How well do first-principles methods describe RbNdS2 (R-3m)?

### Lattice constant a
| source | value | notes |
|---|---|---|
| DFT-PBEsol | 4.142 Å | calculated |
| lab | 4.189 Å | α-NaFeO2 type, X-ray diffraction |
| lab | 4.194 Å | - |

### Lattice constant c
| source | value | notes |
|---|---|---|
| DFT-PBEsol | 22.62 Å | calculated |
| lab | 22.89 Å | Guinier powder diffraction |
| lab | 22.894 Å | 293 K, diffraction |

### Volume
| source | value | notes |
|---|---|---|
| DFT-PBE | 29.86 Å³/atom | calculated |
| CHGNet 0.3.0 (machine-learned potential) | 30.03 Å³/atom | calculated |
| r2SCAN+rVV10 | 29.04 Å³/atom | calculated |
| PET-OMat-S (machine-learned potential) | 29.84 Å³/atom | calculated |
| r2SCANh | 29.5 Å³/atom | calculated |
| DFT-PBEsol | 28.01 Å³/atom | calculated |
| DFT (r2SCAN) | 29.54 Å³/atom | calculated |
| SevenNet-0+D3(BJ) (machine-learned potential) | 28.75 Å³/atom | calculated |
| lab | 29.06 Å³/atom | 293 K, diffraction |